First-principles data

## Al1 Pr2 Zn7 (space group P-4m2)
DFT (PBEsol) results
volume: 18 Å³/atom

## S4 Si1 Zn2 (space group I-4), temperature: 600, bands: hse06, carriers: holes, doping: 19
perturbation theory (r²SCAN) results
electronic permittivity, as AMSET was given it: 5.3

## La2MgN2 (space group I4/mmm)
DFT (r2SCAN) results
ratio of the second-greatest to the greatest of the three principal plasma energies: 0.53
share of sunlight that a flat surface absorbs: 57 %
transmittance of daylight through a film 10 nm thick: 65 %
plasmonic quality −ε1/ε2 at 633 nm: 0.00
reflectance at 633 nm: 43 %
contrast of the reflectance between polarisations at 633 nm: 60 points

## Mg3 Te4 Zn1 (space group P-43m)
DFT (r2SCAN) results
lattice thermal conductivity in its best direction at 300 K by the Boltzmann equation in r2SCAN: 11.65 W/(m K)

## ZnTi6N4 (space group Cmcm), (130) surface
DFT (r2SCAN) results
work function: 3.5 eV

## Al1 As1
Boltzmann equation in r²SCAN results
ratio of the best direction's lattice thermal conductivity to the worst's at 300 K by the Boltzmann equation in r2SCAN: 1.00
lattice thermal conductivity in its worst direction at 300 K by the Boltzmann equation in r2SCAN: 101.92 W/(m K)
mean width of the phonons, as a share of their frequency, in r2SCAN at 300 K: 0.3 %
mean lattice thermal conductivity at 300 K by the Boltzmann equation in r2SCAN: 101.92 W/(m K)
lab value: thermal conductivity 84 W/(m K) (sphalerite, 300 K)

## cubic GeTe, without spin polarization
rev-vdW-DF2 results
energy of formation: -0.1 eV/atom
lab value: GeTe (R3m): formation enthalpy -49.5 kJ/mol (powder, 298 K)

## As2 Se2 Te1 (space group C2/m)
derived from AMSET without the carriers' screening of phonons (r²SCAN's bands fitted to HSE06's, with spin-orbit coupling), and from the phonons' Boltzmann equation (r²SCAN+rVV10) results
peak figure of merit with holes at 600 K for the lattice scaled from 300 K: 0.51

## Cu1 K1 O2 (space group Cmcm), element: O, hole: whole
r²SCAN, with a whole hole results
first inflection of the O K edge with a whole hole: 528.6 eV
first peak of the O K edge with a whole hole: 529.0 eV
cross-section at the first peak of the O K edge with a whole hole: 1.101 Mb
tallest peak of the O K edge with a whole hole: 529.0 eV

## ilmenite-type ZnGeO3 (space group R-3)
a thermal average over PBEsol's bands (fitted to HSE06's) results
holes' conductivity mass on HSE06's bands: 2.914 mₑ

## C2 Mg1 N2 S2 (space group C2/m)
hybrid DFT (HSE06) results
calculated band gap: 5.1 eV

## PuBi2 (space group Cmcm), (131) surface
r²SCAN+rVV10 results
work function: 4.0 eV

## Ag1 Ga1 S1 Te1(221) surface (space group Cc)
r²SCAN+rVV10 results
surface energy: 0.5 J/m2

## Co1 Si2 Ta2 (space group C2/m)
r²SCAN+rVV10 results
density: 11.44 g/cm³
energy above competing phases: 39 meV/atom
cohesive energy: 6.88 eV/atom
states at Fermi level: 0.28 per eV per atom

## cubic perovskite CaSnO3
DFT (r2SCAN) results
volume: 13 Å³/atom
lab value: volume 10.97 Å³/atom (diffraction)

## CsCl-type TlI (space group Pm-3m)
PBE0, of the electrons alone, at long wavelengths results
birefringence: 0.000
refractive index: 2.428
lab value: refractive index 2.78 (CsCl type, at 589 nm, approximate)